Formula; Symmetry; System; Functional; Remark; Result; observed
monoclinic barium lanthanum fluoride BaLaF5; #15; neutral F vacancy (V_F) (3-fold site), supercell size: 28 atoms; HSE03; -; "theoretical width of the largest electronic gap close to E_F 6.539 eV; theoretical HOMO-LUMO gap 1.284 eV; M_tot per cell 1 μ_B; largest atomic spin magnetic moment 0.073 μ_B"; -
monoclinic niobium oxide Nb2O5; #12; Y substituting for Nb (Y_Nb), 1 out of 8; HSE06; -; "theoretical width of the largest electronic gap close to E_F 4.551 eV; theoretical HOMO-LUMO gap 4.551 eV"; undoped Nb2O5 (orthorhombic, Pbam): band gap 3.5 eV
trigonal Ga4PAs3; #156; -; TPSSh; -; "theoretical width of the largest electronic gap close to E_F 1.306 eV; theoretical HOMO-LUMO gap 1.306 eV"; Ga4PAs3 (alloy, F-43m): band gap 1.72 eV (film, photoluminescence)
rhombohedral rubidium potassium zinc phosphide Rb3KZnP2; #160; -; PBEsol+D3(BJ); -; "theoretical width of the largest electronic gap close to E_F 0.780 eV; theoretical HOMO-LUMO gap 0.780 eV"; -
MgCd6Te7; R3m; Zn substituting for Cd (site 1 of 6), 1 in 18; HSE06; -; "theoretical width of the largest electronic gap close to E_F 1.650 eV; theoretical HOMO-LUMO gap 1.650 eV"; -
rhombohedral perovskite LaCoO3; -; Y substituting for La (Y_La), 1 out of 8; HSE06; -; "theoretical width of the largest electronic gap close to E_F 2.726 eV; theoretical HOMO-LUMO gap 2.726 eV"; undoped LaCoO3 (rhombohedral distorted perovskite, R-3c): band gap 0.6 eV
ZnVF5; C2/c; -; r²SCAN+D3(BJ)-ATM; doubtful; theoretical width of the largest electronic gap close to E_F 3.026 eV; -
monoclinic copper gallium aluminum selenide Cu3GaAl2Se6; #5; -; HISS; -; "theoretical width of the largest electronic gap close to E_F 2.547 eV; theoretical HOMO-LUMO gap 2.547 eV"; -
rhombohedral BaBiO3; -; Re substituting for Bi (Re_Bi) (site 1 of 2), 1 out of 6; mBEEF; -; "theoretical width of the largest electronic gap close to E_F 1.323 eV; theoretical HOMO-LUMO gap 1.323 eV"; -
LiScC2O6; R-3; -; HSE06; -; "theoretical width of the largest electronic gap close to E_F 6.007 eV; theoretical HOMO-LUMO gap 6.007 eV"; -
SrIn2P2; R-3m; Zn substituting for In, 1 in 14; HSE06; -; "theoretical width of the largest electronic gap close to E_F 0.709 eV; theoretical HOMO-LUMO gap 0.000 eV"; -
tetragonal titanium sulfide TiS2; #141; Sc substituting for Ti (Sc_Ti), 1 out of 8; HSE06; -; "theoretical width of the largest electronic gap close to E_F 0.311 eV; theoretical HOMO-LUMO gap 0.000 eV"; TiS2 (P-3m1): band gap 0.3 eV (give or take 0.1, an indirect gap, at an unstated temperature, by angle-resolved photoemission, on a nearly stoichiometric sample)